orthorhombic CaAg4P2 (space group Cmmm, #65) (at 10 gigapascals) was studied in HISS, where its lowest optical phonon at the zone centre (negative if imaginary) equals 85.42 cm⁻¹. Ge4TeSe3 (space group R3m) was studied in PBEsol, where its formation energy equals -0.18 eV/atom. tetragonal Ag2CdSiSe4 (space group I-42m, #121) (under uniaxial strain of +1% in the [001] direction, other dimensions fixed) was studied in B3LYP+SOC, where its computed smallest direct gap equals 1.465 eV, its energy relative to the unstrained cell equals 0.501 meV/atom and its uniaxial stress, positive in tension equals 0.587 GPa. Within HISS, monoclinic Nb3Mo2WB6 (space group C2, #5) is found to have a density of states within about 0.4 eV of the Fermi level of 0.279 states/eV per atom. cubic LiTiPdGa (space group F-43m, #216) was studied in r²SCAN0, where its computed smallest direct gap equals 2.395 eV. Within r²SCAN, trigonal Ba3SrTa2O9 (space group P-3m1, #164) (under biaxial strain of +2.4% in the (10-10) plane) is found to have an energy relative to the unstrained cell of 9.846 meV/atom and a mean in-plane stress, positive in tension of 4.047 GPa. Within PBEsol, Co2Si (space group P-62m) is found to have a volume of 10.9 Å³/atom. When Co2Si (Pnma) is measured, the volume is 10.89 Å³/atom (diffraction). tetragonal HfS (hafnium monosulfide) (space group I41md, #109) (-3% biaxial strain in (001), no Poisson relaxation) was studied in r²SCAN+SOC, where its energy relative to the unstrained cell equals 41.31 meV/atom and its mean in-plane stress, positive in tension equals -13.85 GPa. Within DSH, monoclinic Ca4P2ClBr (space group P2/m, #10) is found to have a computed band gap of 2.95 eV. Within PBEsol, monoclinic GaAl2N2P (space group P21, #4) (remark: without LO-TO splitting) is found to have a highest zone-center phonon frequency of 669 cm-1. orthorhombic Sr2Bi2O7 (space group Imma, #74) (under biaxial strain of +0.5% in the (010) plane) was studied in HSE06, where its volume equals 15.1 Å³/atom. monoclinic Zn2HgAsI3 (space group Pm, #6) (under biaxial strain of +2.4% in the (010) plane) was studied in LDA, where its lowest optical phonon at the zone centre (negative if imaginary) equals 25.80 cm⁻¹.